{"compound": "TaNbMo2P4", "space_group": "Imm2, No. 44", "system": "-1.6% biaxial strain in the (100) plane", "method": "PBE", "density of states within about 0.2 eV of the Fermi level [states/eV per atom]": 0.475, "energy relative to the unstrained cell [meV/atom]": 9.999, "mean in-plane stress, positive in tension [GPa]": -6.463}
{"compound": "ZrTiSi2", "space_group": "Pmn21, No. 31", "system": "-1.5% uniaxial strain along [100]", "method": "LDA", "density of states within about 0.2 eV of the Fermi level [states/eV per atom]": 0.318}
{"compound": "PtNiGe2", "space_group": "Pmc21", "system": "-1.2% uniaxial strain along [010]", "method": "r2SCAN", "density of states within about 0.2 eV of the Fermi level [states/eV per atom]": 0.249}
{"compound": "SeMoO6", "space_group": "P4/mmm, No. 123", "system": "at 2.5 GPa", "method": "PBE+U", "density of states within about 0.2 eV of the Fermi level [states/eV per atom]": 0.478}
{"compound": "CaY", "space_group": "Pm-3m, No. 221", "system": "-3% uniaxial strain along [110], other dimensions held", "method": "PBEsol", "density of states within about 0.2 eV of the Fermi level [states/eV per atom]": 1.637, "mean Fermi velocity [10⁵ m/s]": 2.390}
{"compound": "RuPdNiSi6", "space_group": "Imm2, No. 44", "method": "PBEsol", "density of states within about 0.2 eV of the Fermi level [states/eV per atom]": 0.233}
{"compound": "niobium dioxide", "space_group": "I41/amd, No. 141", "system": "at 9 GPa", "method": "optB88-vdW", "density of states within about 0.2 eV of the Fermi level [states/eV per atom]": 0.234}
{"compound": "HfMoN", "space_group": "P3m1, No. 156", "method": "PBEsol", "density of states within about 0.2 eV of the Fermi level [states/eV per atom]": 0.302, "mean Fermi velocity [10⁵ m/s]": 5.847, "shear modulus (Hill average) [GPa]": 128.2, "Young's modulus (Hill average) [GPa]": 326.8, "elastic constant C11 [GPa]": 445.7, "elastic constant C12 [GPa]": 115.4}
{"compound": "TiTaAl6", "space_group": "Cmmm, No. 65", "method": "LDA", "density of states within about 0.2 eV of the Fermi level [states/eV per atom]": 0.290}
{"compound": "RuNiAl2", "space_group": "P4/mmm, No. 123", "system": "+1.6% biaxial strain in the (001) plane", "method": "LAK", "density of states within about 0.2 eV of the Fermi level [states/eV per atom]": 0.315, "mean Fermi velocity [10⁵ m/s]": 5.824, "energy relative to the unstrained cell [meV/atom]": 7.201, "mean in-plane stress, positive in tension [GPa]": 5.479}
{"compound": "WReO6", "space_group": "P4/mmm, No. 123", "system": "+3% biaxial strain in the (110) plane, other dimensions held", "method": "WC", "density of states within about 0.2 eV of the Fermi level [states/eV per atom]": 0.176, "energy relative to the unstrained cell [meV/atom]": 41.86, "mean in-plane stress, positive in tension [GPa]": 15.22}
{"compound": "La2Au4GaSb", "space_group": "R-3m, No. 166", "system": "-1.2% biaxial strain in the (10-10) plane", "method": "PW91", "remark": "doubtful", "density of states within about 0.2 eV of the Fermi level [states/eV per atom]": 0.400}
{"compound": "rock-salt hafnium monocarbide", "system": "-1.5% biaxial strain in the (110) plane", "method": "AM05", "density of states within about 0.2 eV of the Fermi level [states/eV per atom]": 0.146}
{"compound": "Ag4Cu3Al", "space_group": "Pmm2, No. 25", "system": "+3% biaxial strain in the (100) plane, other dimensions held", "method": "LDA", "density of states within about 0.2 eV of the Fermi level [states/eV per atom]": 0.295, "energy relative to the unstrained cell [meV/atom]": 22.83, "mean in-plane stress, positive in tension [GPa]": 7.950}
{"compound": "NbSnSe4", "system": "isolated sheet", "method": "LDA", "density of states within about 0.2 eV of the Fermi level [states/eV per atom]": 0.374}
{"compound": "TiNbS3Te", "space_group": "P3m1, No. 156", "system": "on the lattice of TiReS3Te", "method": "LDA", "density of states within about 0.2 eV of the Fermi level [states/eV per atom]": 0.751}
{"compound": "ferrous sulfide", "space_group": "P4/nmm, No. 129", "method": "LDA", "density of states within about 0.2 eV of the Fermi level [states/eV per atom]": 0.503, "mean Fermi velocity [10⁵ m/s]": 3.243}
{"compound": "AgCu2Al", "space_group": "F-43m, No. 216", "method": "PBEsol", "density of states within about 0.2 eV of the Fermi level [states/eV per atom]": 0.264, "mean Fermi velocity [10⁵ m/s]": 12.41}
{"compound": "diindium tritelluride", "system": "isolated sheet", "method": "LDA", "density of states within about 0.2 eV of the Fermi level [states/eV per atom]": 0.429}
{"compound": "FePt2Ni5", "space_group": "P4/mmm, No. 123", "method": "PBEsol", "density of states within about 0.2 eV of the Fermi level [states/eV per atom]": 1.274, "spin polarisation near the Fermi level [%]": -56.12, "largest spin moment on one atom [μB]": 2.890}
{"compound": "PdCoO2 delafossite", "system": "+2.4% uniaxial strain along [11-20]", "method": "PBEsol", "remark": "doubtful", "density of states within about 0.2 eV of the Fermi level [states/eV per atom]": 0.229}
{"compound": "HfTi2Nb2N5", "space_group": "R-3m, No. 166", "system": "+1.2% uniaxial strain along [11-20]", "method": "PBEsol", "density of states within about 0.2 eV of the Fermi level [states/eV per atom]": 0.360, "energy relative to the unstrained cell [meV/atom]": 1.851, "uniaxial stress, positive in tension [GPa]": 4.723}
{"compound": "InVP2Br2", "space_group": "P-6m2, No. 187", "system": "+0.5% biaxial strain in the (0001) plane", "method": "SCAN", "density of states within about 0.2 eV of the Fermi level [states/eV per atom]": 0.539}
{"compound": "CsCl-type HfCo", "method": "PBE", "remark": "not the ground state", "density of states within about 0.2 eV of the Fermi level [states/eV per atom]": 0.809, "mean Fermi velocity [10⁵ m/s]": 3.829, "spin polarisation near the Fermi level [%]": 7.17, "largest spin moment on one atom [μB]": 0.922}
{"compound": "WPt", "space_group": "P4/mmm, No. 123", "system": "-1.5% uniaxial strain along [110]", "method": "PBE", "density of states within about 0.2 eV of the Fermi level [states/eV per atom]": 0.722, "mean Fermi velocity [10⁵ m/s]": 4.595, "energy relative to the unstrained cell [meV/atom]": 2.320, "uniaxial stress, positive in tension [GPa]": -3.075}
{"compound": "VRuO4", "space_group": "Cmmm, No. 65", "system": "+2% biaxial strain in the (001) plane, other dimensions held", "method": "PBEsol+U", "density of states within about 0.2 eV of the Fermi level [states/eV per atom]": 0.597}
{"compound": "PtSeS", "space_group": "P3m1", "system": "+3% biaxial strain in the (0001) plane, other dimensions held", "method": "rev-vdW-DF2", "density of states within about 0.2 eV of the Fermi level [states/eV per atom]": 0.177, "energy relative to the unstrained cell [meV/atom]": 24.88, "mean in-plane stress, positive in tension [GPa]": 6.497}
{"compound": "fcc rhodium metal", "method": "rSCAN", "density of states within about 0.2 eV of the Fermi level [states/eV per atom]": 1.254, "mean Fermi velocity [10⁵ m/s]": 6.331, "shear modulus (Hill average) [GPa]": 162.8, "Young's modulus (Hill average) [GPa]": 409.8, "elastic constant C11 [GPa]": 446.9, "elastic constant C12 [GPa]": 200.9, "experiment": "shear modulus 154.2 GPa (single crystal, Voigt average of elastic constants measured at room temperature), Young's modulus 372 GPa (298 K), C11 413 GPa (single crystal), C12 194 GPa (fcc, 300 K)"}
{"compound": "WReS3Te", "space_group": "P3m1", "system": "on the lattice of VReS3Te", "method": "PBE+D3(BJ)", "density of states within about 0.2 eV of the Fermi level [states/eV per atom]": 0.448, "spin polarisation near the Fermi level [%]": 2.56, "largest spin moment on one atom [μB]": 0.185}
{"compound": "AgIn", "space_group": "P4/mmm, No. 123", "system": "+1% biaxial strain in the (100) plane, other dimensions held", "method": "PBEsol", "density of states within about 0.2 eV of the Fermi level [states/eV per atom]": 0.335, "mean Fermi velocity [10⁵ m/s]": 11.84, "energy relative to the unstrained cell [meV/atom]": 1.959, "mean in-plane stress, positive in tension [GPa]": 1.487}
{"compound": "titanium arsenide", "space_group": "P63/mmc, No. 194", "system": "-1% uniaxial strain along [1-100]", "method": "LDA+SOC", "density of states within about 0.2 eV of the Fermi level [states/eV per atom]": 0.469}
{"compound": "La2Pd3IrGa4", "space_group": "P4mm, No. 99", "method": "r2SCAN", "density of states within about 0.2 eV of the Fermi level [states/eV per atom]": 0.791}